Relaxed structures from a DFT study of interstitial Ru in InP (F-43m)

They can include metastable forms and reference structures, such as a clean host or a free molecule. Learned potentials proposed many of the starting structures, and made any amorphous part.

A periodic cell (In27P27Ru, net moment 2 μB), relaxed in HSE06 with forces of up to 0.15 eV/Å left:
55
Lattice="-8.8286 0 8.8286 0 8.8286 8.8286 -8.8286 8.8286 0" pbc="T T T"
In -0.034 0.058 0.03
In -2.936 0.008 2.93
In -5.882 2.95 2.932
In -5.892 8.8 2.924
P -4.409 4.406 4.413
P -7.36 7.347 4.413
P -10.293 10.303 4.408
In -11.662 5.873 5.801
In -5.905 0.061 5.912
In -8.814 2.94 5.886
In -5.882 5.883 5.881
In -8.848 8.814 5.875
In -2.927 8.805 5.889
In -5.886 11.598 5.875
In -11.76 11.775 5.884
In -8.835 14.743 5.926
P -7.353 4.41 7.358
P -10.3 7.33 7.353
P -4.41 7.347 7.358
P -7.372 10.238 7.381
P -13.219 10.306 7.37
P -10.279 13.23 7.363
In -5.881 2.938 8.814
In -11.772 2.967 8.812
In -8.819 5.884 8.833
In -2.914 5.885 8.801
In -11.769 8.812 8.825
In -8.831 11.747 8.833
In -5.926 14.748 8.826
In -5.875 8.807 8.85
P -13.185 13.204 10.245
P -10.295 4.412 10.296
P -13.24 7.343 10.293
P -7.335 7.323 10.321
P -16.173 10.315 10.313
P -10.296 10.268 10.316
P -4.408 10.304 10.292
P -7.357 13.231 10.278
P -10.3 16.181 10.3
In -14.612 14.685 11.675
In -8.801 14.715 11.739
In -8.813 2.964 11.765
In -11.77 5.883 11.768
In -8.812 8.807 11.784
In -11.772 11.755 11.781
P -10.297 7.343 13.243
P -13.22 10.225 13.216
P -7.36 10.313 13.229
P -10.24 13.213 13.194
P -16.224 13.233 13.307
P -13.259 16.275 13.284
Ru -14.334 14.263 14.329
P -10.317 10.319 16.176
P -13.299 13.241 16.21
P -16.226 16.255 16.223

A periodic cell (In27P27Ru, charge +1, net moment 1 μB), relaxed in HSE06 with forces of up to 0.15 eV/Å left:
55
Lattice="-8.8286 0 8.8286 0 8.8286 8.8286 -8.8286 8.8286 0" pbc="T T T"
Ru -6.216 6.218 2.608
In -0.007 2.944 2.938
In -5.83 2.848 2.993
P -4.404 4.403 4.421
P -10.301 10.287 4.397
P -7.339 7.246 4.472
In -2.966 8.792 5.857
In -8.83 8.883 5.893
In -5.89 11.745 5.855
In -11.753 11.762 5.898
In -8.829 14.686 5.864
In -5.87 5.823 5.965
P -13.253 10.287 7.349
P -7.382 4.37 7.367
P -10.296 7.345 7.351
P -4.409 7.336 7.364
P -7.336 10.304 7.379
P -10.283 13.233 7.367
In -5.884 2.943 8.814
In -8.825 5.876 8.825
In -5.886 8.8 8.831
In -11.754 8.883 8.815
In -8.801 11.811 8.844
In -2.953 11.75 8.821
In -11.786 14.686 8.821
P -16.245 10.322 10.235
P -10.283 4.372 10.27
P -13.177 7.251 10.317
P -7.354 7.331 10.296
P -10.27 10.304 10.313
P -4.404 10.263 10.289
P -13.25 13.219 10.295
P -10.345 16.203 10.259
P -7.252 13.234 10.402
In -14.793 8.923 11.681
In -11.686 5.823 11.784
In -8.819 8.8 11.765
In -11.796 11.744 11.758
In -14.715 14.698 11.764
In -8.983 14.779 11.789
In -11.786 17.644 11.776
P -10.286 7.337 13.243
P -13.27 10.248 13.209
P -7.362 10.263 13.248
P -16.183 13.22 13.23
P -10.327 13.2 13.237
P -13.242 16.159 13.237
In -8.832 11.749 14.698
In -11.771 14.704 14.708
In -14.703 17.643 14.693
P -10.337 10.286 16.144
P -16.22 16.203 16.134
P -13.243 13.202 16.156
In -14.686 14.786 17.499
In -8.864 8.825 17.615

A periodic cell (In27P27Ru, charge +3, net moment 1 μB), relaxed in HSE06 with forces of up to 0.14 eV/Å left:
55
Lattice="-8.8286 0 8.8286 0 8.8286 8.8286 -8.8286 8.8286 0" pbc="T T T"
In -5.906 5.867 0.15
In -2.891 0.188 2.88
In -5.898 2.985 2.968
In -8.838 5.911 2.959
In -2.968 5.877 2.965
In -5.907 8.783 2.954
P -4.431 4.426 4.436
P -7.37 7.344 4.429
P -10.274 10.346 4.478
In -5.906 0.237 5.893
In -8.832 2.986 5.896
In -2.966 2.988 5.903
In -11.654 5.868 5.892
In -5.899 5.893 5.901
In -0.149 5.879 5.903
In -8.844 8.782 5.894
In -2.942 8.781 5.914
In -5.878 11.465 5.921
P -7.365 4.423 7.366
P -4.422 7.341 7.373
P -10.317 7.354 7.39
P -7.409 10.2 7.424
P -13.218 10.333 7.406
P -10.316 13.224 7.413
In -11.807 2.999 8.824
In -5.893 2.988 8.829
In -8.832 5.879 8.826
In -2.953 5.914 8.843
In -11.779 8.823 8.849
In -8.838 11.74 8.846
In -8.917 0.189 8.909
In -5.883 8.779 8.855
P -10.319 4.439 10.304
P -13.236 7.353 10.313
P -7.395 7.354 10.316
P -16.148 10.347 10.349
P -10.316 10.289 10.311
P -4.473 10.35 10.277
P -13.212 13.223 10.309
P -7.409 13.22 10.328
P -10.309 16.215 10.317
In -5.894 5.877 11.644
In -8.856 2.981 11.765
In -8.853 8.828 11.774
In -11.78 11.74 11.788
P -10.31 7.353 13.231
P -13.205 10.2 13.217
P -7.411 10.337 13.214
P -10.301 13.223 13.216
P -13.279 16.123 13.298
P -15.966 13.29 13.491
Ru -14.76 14.971 14.692
P -13.451 13.308 16.004
P -10.349 10.353 16.155
P -16.152 16.122 16.177

A periodic cell (In27P27Ru, charge +2), relaxed in DD-RSH-CAM with forces of up to 0.16 eV/Å left:
55
Lattice="-8.8286 0 8.8286 0 8.8286 8.8286 -8.8286 8.8286 0" pbc="T T T"
In -5.88 5.862 0.165
In -2.925 0.108 2.889
In -5.88 2.952 2.966
In -8.819 5.899 2.956
In -2.95 5.863 2.961
In -5.896 8.807 2.954
P -4.413 4.405 4.432
P -7.351 7.345 4.426
P -10.281 10.319 4.437
In -5.903 0.14 5.872
In -2.958 2.941 5.893
In -8.81 2.953 5.896
In -11.61 5.861 5.899
In -5.883 5.88 5.892
In -0.152 5.896 5.915
In -8.821 8.808 5.881
In -2.938 8.795 5.907
In -5.85 11.565 5.925
P -7.343 4.406 7.362
P -4.408 7.332 7.367
P -10.265 7.362 7.391
P -7.375 10.235 7.402
P -13.223 10.281 7.383
P -10.311 13.197 7.392
In -5.882 2.943 8.818
In -8.815 5.862 8.827
In -11.759 8.807 8.845
In -5.867 8.795 8.837
In -8.816 11.745 8.848
In -11.772 14.708 8.832
In -8.888 0.111 8.852
P -10.326 4.422 10.279
P -13.215 7.362 10.338
P -7.376 7.358 10.292
P -16.165 10.318 10.321
P -10.298 10.283 10.308
P -4.442 10.343 10.266
P -13.214 13.198 10.295
P -7.384 13.205 10.345
P -10.302 16.184 10.301
In -5.859 5.9 11.626
In -8.845 2.989 11.754
In -8.833 8.817 11.77
In -11.757 11.747 11.789
P -10.312 7.358 13.227
P -13.203 10.234 13.228
P -7.385 10.307 13.22
P -10.259 13.206 13.221
P -13.232 16.066 13.315
P -16.031 13.251 13.407
Ru -14.922 14.956 14.511
P -13.413 13.387 16.02
P -10.34 10.345 16.161
P -16.122 16.064 16.198
In -11.839 11.858 17.597

A periodic cell (In27P27Ru, charge +2, net moment 4 μB), relaxed in DD-RSH-CAM with forces of up to 0.22 eV/Å left:
55
Lattice="-8.8286 0 8.8286 0 8.8286 8.8286 -8.8286 8.8286 0" pbc="T T T"
In -0.051 0.067 0.036
In -2.932 2.936 0.015
In -5.869 5.871 0.115
In -2.913 0.067 2.896
In -0.033 2.944 2.912
In -5.881 2.961 2.949
In -2.961 5.87 2.948
In -8.818 5.894 2.958
In -5.896 8.814 2.96
P -4.414 4.406 4.422
P -7.35 7.344 4.428
P -10.292 10.304 4.438
In -5.898 0.148 5.878
In -2.954 2.949 5.888
In -8.826 2.961 5.894
In -11.661 5.869 5.909
In -5.883 5.876 5.892
In -0.146 5.894 5.893
In -8.817 8.816 5.881
In -2.954 8.812 5.902
In -5.858 11.649 5.918
P -7.353 4.407 7.36
P -4.414 7.338 7.362
P -10.283 7.37 7.377
P -13.219 10.297 7.387
P -7.368 10.271 7.379
P -10.305 13.209 7.387
In -5.888 2.95 8.821
In -8.826 5.869 8.816
In -2.949 5.883 8.826
In -11.757 8.821 8.847
In -5.872 8.812 8.821
In -8.821 11.751 8.845
P -10.308 4.423 10.297
P -13.229 7.371 10.321
P -7.382 7.367 10.273
P -16.165 10.303 10.312
P -10.292 10.287 10.314
P -4.435 10.307 10.293
P -13.217 13.209 10.299
P -7.378 13.226 10.316
P -10.3 16.169 10.304
In -5.882 5.895 11.63
In -8.829 8.818 11.774
In -11.761 11.752 11.784
P -10.331 7.367 13.221
P -13.226 10.271 13.236
P -7.388 10.326 13.216
P -10.289 13.226 13.227
P -16.143 13.228 13.291
P -13.232 16.158 13.263
Ru -14.829 14.836 14.604
P -10.31 10.307 16.168
P -13.244 13.247 16.191
P -16.173 16.157 16.199

A periodic cell (In27P27Ru, charge +1, net moment 3 μB), relaxed in DD-RSH-CAM with forces of up to 0.16 eV/Å left:
55
Lattice="-8.8286 0 8.8286 0 8.8286 8.8286 -8.8286 8.8286 0" pbc="T T T"
Ru -6.064 5.914 2.58
In -0.012 2.942 2.943
P -4.443 4.433 4.424
P -7.289 7.277 4.417
P -10.306 10.285 4.404
In -8.83 2.94 5.892
In -8.838 8.81 5.855
In -2.936 8.827 5.902
In -11.765 11.77 5.886
In -5.899 11.752 5.861
In -5.869 5.868 6.012
P -10.289 7.307 7.32
P -13.257 10.293 7.337
P -7.347 10.252 7.325
P -10.302 13.248 7.343
P -7.373 4.379 7.394
P -4.383 7.362 7.398
In -11.735 8.842 8.743
In -8.859 11.721 8.746
In -8.835 5.877 8.843
In -5.892 8.819 8.842
In -14.706 11.756 8.84
In -2.962 11.776 8.835
In -11.764 14.694 8.847
P -10.31 4.401 10.301
P -7.363 7.344 10.3
P -13.2 7.371 10.298
P -16.203 10.302 10.297
P -10.297 10.274 10.274
P -4.424 10.294 10.3
P -13.241 13.225 10.304
P -7.395 13.179 10.288
P -10.314 16.2 10.293
In -11.77 11.745 11.744
In -11.72 5.885 11.793
In -5.891 5.875 11.761
In -8.834 8.817 11.758
In -2.962 8.83 11.768
In -14.714 8.904 11.77
In -5.886 11.712 11.801
In -8.941 14.717 11.783
P -7.383 10.283 13.247
P -16.186 13.227 13.231
P -10.323 13.202 13.247
P -13.25 16.172 13.227
P -10.293 7.365 13.26
P -13.22 10.292 13.251
In -8.827 5.871 14.69
In -5.884 8.831 14.679
In -11.794 14.695 14.686
P -16.222 16.221 16.136
P -10.31 10.311 16.196
P -13.251 13.212 16.157
In -14.703 14.773 17.493
In -8.839 8.838 17.654

A periodic cell (In27P27Ru, charge -1, net moment 1 μB), relaxed in DD-RSH-CAM with forces of up to 0.15 eV/Å left:
55
Lattice="-8.8286 0 8.8286 0 8.8286 8.8286 -8.8286 8.8286 0" pbc="T T T"
In -0.056 0.084 0.052
P -4.412 4.405 4.414
P -7.36 7.353 4.41
P -10.291 10.312 4.404
In -5.828 11.63 5.814
In -8.813 2.919 5.894
In -5.884 5.885 5.881
In -8.85 8.824 5.88
In -11.772 11.758 5.889
In -8.814 14.731 5.929
P -10.307 7.311 7.328
P -7.34 10.26 7.341
P -7.355 4.41 7.36
P -4.41 7.352 7.359
P -13.243 10.283 7.364
P -10.292 13.222 7.361
In -11.839 3.038 8.803
In -8.829 5.893 8.84
In -11.768 8.795 8.807
In -5.886 8.819 8.846
In -8.81 11.746 8.81
In -14.714 11.754 8.817
In -11.745 14.709 8.803
In -5.919 14.727 8.822
P -13.186 13.196 10.239
P -10.302 4.415 10.301
P -13.245 7.343 10.29
P -7.317 7.31 10.322
P -10.27 10.248 10.283
P -16.193 10.344 10.34
P -4.413 10.313 10.287
P -7.36 13.22 10.294
P -10.313 16.18 10.312
In -14.723 8.809 11.74
In -14.593 14.674 11.711
In -8.805 14.711 11.743
In -8.8 3.03 11.82
In -11.765 5.893 11.771
In -8.799 8.794 11.781
In -2.954 8.836 11.766
In -11.749 11.742 11.753
In -5.892 11.758 11.775
P -13.189 10.207 13.191
P -10.228 13.19 13.19
P -10.285 7.342 13.256
P -7.351 10.278 13.256
P -16.182 13.256 13.347
P -13.236 16.268 13.282
Ru -14.327 14.32 14.319
In -11.693 14.667 14.604
In -11.739 8.812 14.726
In -14.738 17.63 14.751
P -10.346 10.35 16.202
P -13.342 13.273 16.162
P -16.258 16.254 16.27

A periodic cell (In27P27Ru, charge +4, net moment 2 μB), relaxed in DD-RSH-CAM with forces of up to 0.15 eV/Å left:
55
Lattice="-8.8286 0 8.8286 0 8.8286 8.8286 -8.8286 8.8286 0" pbc="T T T"
In -0.116 0.145 0.1
In -5.902 5.907 0.231
In -2.873 0.145 2.856
In -0.06 2.95 2.902
In -5.886 2.966 2.988
In -8.817 5.901 2.985
In -2.973 5.876 2.983
In -5.906 8.812 2.982
P -4.433 4.422 4.44
P -7.362 7.353 4.439
P -10.295 10.318 4.472
In -5.898 0.17 5.896
In -8.808 2.963 5.909
In -2.984 2.966 5.892
In -11.572 5.902 5.9
In -5.897 5.894 5.899
In -0.223 5.912 5.899
In -8.819 8.813 5.893
In -2.978 8.818 5.91
In -5.896 11.584 5.906
P -7.356 4.42 7.362
P -10.281 7.391 7.414
P -4.434 7.355 7.362
P -13.226 10.306 7.397
P -7.4 10.277 7.402
P -10.34 13.213 7.398
In -5.906 2.963 8.811
In -8.813 5.877 8.819
In -2.983 5.902 8.816
In -5.886 8.819 8.818
In -8.845 11.777 8.848
In -11.758 2.976 8.872
In -11.768 8.847 8.86
P -10.311 4.463 10.312
P -13.212 7.391 10.349
P -7.408 7.401 10.281
P -16.154 10.314 10.33
P -10.314 10.32 10.313
P -4.468 10.33 10.29
P -13.231 13.209 10.286
P -7.395 13.209 10.349
P -10.313 16.148 10.316
In -5.896 5.915 11.569
In -8.858 8.855 11.767
In -11.781 11.775 11.784
P -10.341 7.4 13.218
P -13.228 10.277 13.23
P -7.393 10.309 13.229
P -10.28 13.207 13.233
P -13.305 16.051 13.327
P -16.09 13.315 13.366
Ru -14.739 14.752 14.715
P -13.359 13.32 16.097
P -16.125 16.052 16.147
P -10.336 10.33 16.157

A periodic cell (In27P27Ru, charge +4, net moment 4 μB), relaxed in DD-RSH-CAM with forces of up to 0.11 eV/Å left:
55
Lattice="-8.8286 0 8.8286 0 8.8286 8.8286 -8.8286 8.8286 0" pbc="T T T"
In -0.094 0.11 0.093
In -2.917 2.928 0.053
In -5.896 5.909 0.187
In -2.878 0.11 2.876
In -0.052 2.929 2.916
In -5.888 2.98 2.968
In -8.816 5.899 2.984
In -2.973 5.879 2.975
In -5.904 8.809 2.976
P -4.429 4.416 4.436
P -7.359 7.35 4.44
P -10.298 10.303 4.466
In -5.899 0.233 5.897
In -8.83 2.979 5.907
In -2.965 2.978 5.893
In -11.613 5.908 5.903
In -5.897 5.887 5.9
In -0.186 5.913 5.897
In -8.822 8.809 5.895
In -2.975 8.811 5.905
In -5.898 11.588 5.901
P -7.363 4.416 7.366
P -10.289 7.386 7.41
P -4.435 7.35 7.361
P -13.217 10.334 7.41
P -7.398 10.271 7.401
P -10.323 13.226 7.396
In -5.907 2.977 8.831
In -8.823 5.879 8.823
In -2.981 5.9 8.816
In -5.891 8.811 8.822
In -8.843 11.776 8.847
In -11.768 8.848 8.86
P -10.312 4.445 10.313
P -13.217 7.386 10.339
P -7.409 7.389 10.286
P -16.162 10.303 10.329
P -10.311 10.318 10.315
P -4.464 10.306 10.3
P -13.232 13.225 10.302
P -7.392 13.226 10.328
P -10.311 16.139 10.316
In -5.9 5.915 11.609
In -8.856 8.851 11.769
In -11.781 11.775 11.781
P -10.337 7.388 13.217
P -13.227 10.271 13.228
P -7.407 10.34 13.216
P -10.3 13.225 13.233
P -16.134 13.278 13.319
P -13.32 16.142 13.323
Ru -14.73 14.731 14.725
P -13.318 13.28 16.138
P -16.131 16.142 16.135
P -10.326 10.306 16.161

A periodic cell (In27P27Ru, charge -2), relaxed in DD-RSH-CAM:
55
Lattice="-8.8286 0 8.8286 0 8.8286 8.8286 -8.8286 8.8286 0" pbc="T T T"
P -4.378 4.387 4.387
P -7.342 7.307 4.382
P -10.265 10.26 4.371
In -11.581 5.925 5.9
In -5.858 5.859 5.867
In -8.819 8.789 5.856
In -11.727 11.738 5.859
In -5.993 11.53 5.966
P -7.342 4.395 7.347
P -13.201 10.262 7.326
P -10.216 13.204 7.297
P -4.378 7.316 7.351
P -10.267 7.42 7.417
P -7.452 10.208 7.454
In -8.821 5.872 8.833
In -5.843 8.808 8.828
In -14.672 11.739 8.783
In -11.69 14.661 8.761
In -11.683 8.939 8.926
In -8.926 11.704 8.928
P -13.185 7.321 10.247
P -13.21 13.243 10.186
P -7.293 13.2 10.221
P -10.259 4.343 10.279
P -7.409 7.432 10.269
P -16.133 10.25 10.263
P -4.35 10.269 10.278
P -10.247 16.145 10.254
P -10.504 10.525 10.499
In -5.889 5.929 11.57
In -11.72 5.856 11.728
In -14.677 8.742 11.718
In -8.928 8.945 11.682
In -5.852 11.74 11.732
In -8.758 14.656 11.695
In -17.566 11.743 11.763
In -11.751 17.573 11.76
In -12.507 12.404 12.504
P -16.135 13.268 13.134
P -10.25 7.334 13.193
P -7.327 10.269 13.203
P -10.193 13.249 13.216
P -13.226 16.129 13.218
P -13.31 10.121 13.302
Ru -14.102 13.886 14.099
In -17.584 14.676 14.621
In -11.724 8.758 14.683
In -8.787 11.745 14.674
In -14.657 17.629 14.651
P -10.262 10.259 16.141
P -13.151 13.246 16.127
P -16.134 16.149 16.137
In -11.754 11.764 17.575
In -14.62 14.667 17.58
In -17.606 17.627 17.604

A periodic cell (In27P27Ru, charge +2, net moment 2 μB), relaxed in DD-RSH-CAM with forces of up to 0.19 eV/Å left:
55
Lattice="-8.8286 0 8.8286 0 8.8286 8.8286 -8.8286 8.8286 0" pbc="T T T"
In -5.922 5.862 0.107
In -2.914 0.165 2.908
In -5.905 2.98 2.958
In -8.845 5.911 2.956
In -2.971 5.878 2.962
In -5.902 8.799 2.959
P -4.432 4.414 4.437
P -7.37 7.348 4.43
P -10.27 10.347 4.465
In -5.908 0.205 5.883
In -8.838 2.973 5.895
In -2.958 2.974 5.905
In -11.676 5.866 5.873
In -5.899 5.889 5.9
In -0.126 5.883 5.929
In -8.84 8.8 5.898
In -2.948 8.797 5.911
In -5.881 11.579 5.914
P -7.361 4.412 7.366
P -10.309 7.346 7.379
P -4.423 7.343 7.373
P -7.39 10.235 7.406
P -13.225 10.313 7.4
P -10.321 13.222 7.418
In -11.802 2.992 8.816
In -5.889 2.972 8.837
In -8.831 5.878 8.829
In -11.786 8.798 8.844
In -5.887 8.794 8.849
In -8.843 11.733 8.849
In -8.87 0.154 8.886
In -2.946 5.916 8.852
P -10.316 4.434 10.31
P -13.255 7.345 10.313
P -7.378 7.344 10.312
P -10.313 10.261 10.308
P -4.466 10.349 10.28
P -13.207 13.217 10.304
P -7.415 13.225 10.325
P -10.311 16.224 10.323
P -16.158 10.349 10.357
In -5.862 5.877 11.67
In -8.823 3.006 11.792
In -8.849 8.801 11.779
In -11.773 11.731 11.781
P -10.322 7.346 13.244
P -13.221 10.236 13.234
P -7.412 10.327 13.213
P -10.3 13.218 13.215
P -13.234 16.165 13.258
P -16.09 13.247 13.379
Ru -14.787 15.019 14.67
P -13.344 13.268 16.111
P -10.339 10.339 16.169
P -16.23 16.18 16.238

A periodic cell (In27P27Ru, charge +2, net moment 4 μB), relaxed in DD-RSH-CAM with forces of up to 0.19 eV/Å left:
55
Lattice="-8.8286 0 8.8286 0 8.8286 8.8286 -8.8286 8.8286 0" pbc="T T T"
In -0.059 0.085 0.059
In -5.874 5.882 0.113
In -2.907 0.086 2.907
In -0.041 2.961 2.929
In -5.899 2.983 2.951
In -8.834 5.904 2.965
In -2.971 5.878 2.956
In -5.906 8.821 2.969
P -4.429 4.42 4.432
P -7.366 7.354 4.433
P -10.296 10.32 4.454
In -5.91 0.218 5.887
In -8.848 2.983 5.9
In -2.958 2.973 5.898
In -11.686 5.88 5.926
In -5.899 5.89 5.9
In -0.125 5.874 5.886
In -8.83 8.821 5.893
In -2.951 8.802 5.91
In -5.878 11.63 5.92
P -7.366 4.419 7.369
P -4.424 7.344 7.372
P -10.299 7.377 7.387
P -13.222 10.333 7.405
P -7.378 10.262 7.403
P -10.313 13.229 7.4
In -5.9 2.973 8.842
In -8.841 5.876 8.827
In -2.956 5.901 8.841
In -5.887 8.801 8.844
In -8.838 11.753 8.848
In -11.776 8.829 8.851
In -2.945 11.746 8.855
P -10.328 4.426 10.299
P -13.241 7.378 10.329
P -7.395 7.357 10.301
P -16.172 10.319 10.33
P -10.311 10.297 10.319
P -4.458 10.307 10.311
P -13.225 13.229 10.313
P -7.394 13.244 10.31
P -10.307 16.189 10.316
In -5.912 5.876 11.67
In -8.847 8.823 11.778
In -11.78 11.754 11.791
P -10.324 7.357 13.232
P -13.224 10.26 13.249
P -7.416 10.353 13.211
P -10.316 13.245 13.233
P -16.131 13.212 13.321
P -13.259 16.205 13.267
Ru -14.782 14.915 14.663
P -10.316 10.308 16.169
P -13.271 13.251 16.185
P -16.182 16.201 16.189

A periodic cell (In27P27Ru), relaxed in DD-RSH-CAM:
55
Lattice="-8.8286 0 8.8286 0 8.8286 8.8286 -8.8286 8.8286 0" pbc="T T T"
In -0.066 0.094 0.062
In -5.903 8.8 2.905
In -5.891 2.941 2.954
P -4.412 4.411 4.414
P -7.363 7.35 4.409
P -10.293 10.32 4.397
In -5.835 11.559 5.808
In -8.807 2.917 5.904
In -2.949 2.937 5.884
In -5.883 5.887 5.879
In -14.751 8.843 5.946
In -8.857 8.816 5.868
In -2.906 8.803 5.905
In -8.844 14.749 5.966
P -10.305 7.308 7.338
P -7.349 10.24 7.35
P -7.351 4.412 7.356
P -4.408 7.346 7.36
P -13.234 10.293 7.371
P -10.298 13.212 7.368
In -5.896 2.924 8.812
In -11.824 3.056 8.797
In -8.813 5.89 8.834
In -11.771 8.797 8.81
In -5.878 8.806 8.847
In -8.811 11.745 8.812
In -11.747 14.706 8.799
In -5.952 14.748 8.846
P -13.174 13.175 10.23
P -10.307 4.438 10.299
P -13.246 7.341 10.286
P -7.313 7.305 10.333
P -10.261 10.238 10.279
P -16.194 10.348 10.345
P -4.421 10.332 10.274
P -7.364 13.216 10.297
P -10.319 16.173 10.314
In -2.949 8.853 11.734
In -11.739 11.726 11.747
In -14.537 14.695 11.669
In -8.803 14.71 11.745
In -8.8 3.05 11.799
In -11.773 5.902 11.779
In -8.797 8.795 11.788
P -13.178 10.186 13.178
P -10.218 13.173 13.183
P -10.28 7.34 13.257
P -7.35 10.284 13.252
P -13.248 16.251 13.329
P -16.176 13.254 13.417
Ru -14.313 14.277 14.287
In -11.642 14.69 14.566
P -13.402 13.287 16.137
P -10.351 10.354 16.202
P -16.264 16.272 16.275

A periodic cell (In27P27Ru, net moment 2 μB), relaxed in DD-RSH-CAM with forces of up to 0.20 eV/Å left:
55
Lattice="-8.8286 0 8.8286 0 8.8286 8.8286 -8.8286 8.8286 0" pbc="T T T"
In -2.922 0.001 2.921
In -5.878 2.949 2.932
In -5.885 8.8 2.927
P -4.409 4.41 4.411
P -7.357 7.344 4.409
P -10.289 10.299 4.408
In -11.682 5.882 5.833
In -5.881 0.076 5.889
In -2.931 2.948 5.878
In -8.819 2.952 5.881
In -5.881 5.883 5.881
In -8.846 8.807 5.875
In -2.932 8.803 5.886
In -5.895 11.593 5.887
In -8.834 14.731 5.912
P -7.35 4.413 7.358
P -10.302 7.343 7.369
P -4.409 7.344 7.361
P -7.386 10.235 7.393
P -13.219 10.319 7.373
P -10.286 13.231 7.358
In -8.839 0.039 8.833
In -11.756 2.944 8.819
In -5.878 2.948 8.822
In -8.82 5.883 8.835
In -11.775 8.823 8.835
In -8.832 11.763 8.837
In -11.745 14.712 8.808
In -5.873 8.805 8.851
P -10.294 4.408 10.296
P -13.242 7.339 10.293
P -7.349 7.337 10.32
P -16.165 10.302 10.302
P -10.296 10.284 10.308
P -4.405 10.3 10.293
P -13.197 13.222 10.265
P -7.349 13.236 10.286
P -10.287 16.181 10.289
In -14.648 14.692 11.698
In -8.807 14.713 11.744
In -8.817 2.941 11.751
In -11.767 5.882 11.767
In -8.823 8.819 11.783
In -11.778 11.763 11.784
P -10.295 7.343 13.244
P -13.222 10.234 13.22
P -7.366 10.32 13.228
P -10.262 13.228 13.206
P -16.231 13.213 13.288
P -13.246 16.273 13.263
Ru -14.368 14.265 14.369
P -10.305 10.307 16.165
P -13.282 13.219 16.22
P -16.194 16.244 16.187
In -14.742 14.738 17.65

A periodic cell (In27P27Ru, charge +1, net moment 1 μB), relaxed in DD-RSH-CAM:
55
Lattice="-8.8286 0 8.8286 0 8.8286 8.8286 -8.8286 8.8286 0" pbc="T T T"
Ru -6.208 6.21 2.615
In -0.006 2.943 2.939
In -5.836 2.851 2.988
P -4.401 4.4 4.424
P -10.301 10.286 4.396
P -7.347 7.266 4.47
In -2.965 8.79 5.858
In -8.831 8.884 5.896
In -5.891 11.744 5.857
In -11.75 11.759 5.901
In -8.828 14.685 5.864
In -5.874 5.828 5.961
P -13.254 10.286 7.349
P -7.382 4.372 7.367
P -10.296 7.348 7.351
P -4.41 7.336 7.364
P -7.337 10.303 7.38
P -10.283 13.233 7.367
In -5.884 2.942 8.815
In -8.826 5.878 8.824
In -5.888 8.8 8.831
In -11.751 8.884 8.813
In -8.804 11.807 8.841
In -2.953 11.75 8.822
In -11.786 14.685 8.821
P -16.243 10.317 10.237
P -10.284 4.374 10.27
P -13.179 7.271 10.308
P -7.354 7.33 10.296
P -10.269 10.304 10.312
P -4.405 10.264 10.289
P -13.25 13.219 10.295
P -10.341 16.199 10.26
P -7.267 13.233 10.387
In -14.784 8.925 11.691
In -11.69 5.827 11.781
In -8.819 8.8 11.763
In -11.795 11.742 11.757
In -14.714 14.698 11.764
In -8.981 14.77 11.793
In -11.785 17.643 11.776
P -10.287 7.337 13.242
P -13.264 10.253 13.215
P -7.362 10.263 13.247
P -16.182 13.22 13.23
P -10.33 13.196 13.241
P -13.241 16.159 13.238
In -8.831 11.749 14.698
In -11.769 14.705 14.71
In -14.703 17.642 14.693
P -10.338 10.288 16.143
P -16.219 16.199 16.138
P -13.239 13.198 16.152
In -14.682 14.777 17.5
In -8.865 8.825 17.614

A periodic cell (In27P27Ru, charge +1, net moment 3 μB), relaxed in DD-RSH-CAM with forces of up to 0.10 eV/Å left:
55
Lattice="-8.8286 0 8.8286 0 8.8286 8.8286 -8.8286 8.8286 0" pbc="T T T"
Ru -5.998 6.26 2.826
P -4.464 4.405 4.359
P -10.318 10.297 4.382
P -7.422 7.342 4.47
In -2.966 2.929 5.855
In -5.914 5.846 5.926
In -11.757 5.889 5.893
In -0.022 5.866 5.851
In -2.95 8.794 5.872
In -8.854 8.921 5.922
P -4.432 7.337 7.336
P -13.268 10.299 7.331
P -10.322 13.23 7.328
P -7.388 4.378 7.36
P -10.295 7.376 7.357
P -7.337 10.334 7.382
In -5.89 2.946 8.813
In -8.833 5.887 8.817
In -2.971 5.866 8.799
In -5.898 8.801 8.815
In -11.733 8.92 8.797
In -2.931 11.72 8.821
In -8.832 11.818 8.822
In -8.83 17.602 8.819
P -13.18 7.339 10.231
P -16.232 10.313 10.246
P -10.289 4.378 10.262
P -7.359 7.336 10.293
P -4.391 10.231 10.278
P -10.271 10.332 10.315
P -13.249 13.227 10.288
P -10.32 16.146 10.273
P -7.281 13.226 10.368
In -11.723 5.845 11.736
In -14.742 8.975 11.739
In -8.836 2.945 11.76
In -5.891 5.867 11.76
In -8.835 8.802 11.755
In -5.88 11.623 11.769
In -11.785 11.775 11.765
In -8.934 14.682 11.783
In -11.768 17.61 11.771
P -10.315 7.337 13.219
P -13.232 10.291 13.247
P -16.191 13.227 13.23
P -13.239 16.145 13.239
P -7.37 10.232 13.259
P -10.314 13.195 13.273
In -8.829 11.72 14.719
In -14.714 11.775 14.695
In -14.706 17.61 14.71
P -10.301 10.244 16.178
P -13.206 13.194 16.164
P -16.203 16.146 16.158
In -14.696 14.679 17.546
